crystal; space group; system; experiment; method; remark; volume per atom [Å³/atom]
HgInGaSe4; Aem2, #39; under 2 GPa; -; LDA; -; 24.8
bcc Sr; -; -; Sr (Fm-3m): volume = 56.32 Å³/atom (diffraction); r²SCAN; -; 55.8
TiFeO4; C222, #21; uniaxially strained by +0.75% along [110]; -; PBEsol; -; 10.8
ordered Mg0.5Hg0.5Se; R3m, #160; -; -; RPBE+U; -; 29.9
Fe3Co2Ni; P-3m1; -; -; EAM (force field); -; 11.4
NbIn7; Im-3m, #229; -; -; MACE-MPA-0 (machine-learned potential); -; 24.4
Na2MnO3; C2/m, #12; -; -; PBE; not the ground state; 10.7
nickeline (NiAs); -; uniaxially strained by +0.75% along [11-20]; unstrained NiAs (P63/mmc): volume = 14.07 Å³/atom (diffraction); PET-MAD-S 1.6 (machine-learned potential); -; 14.1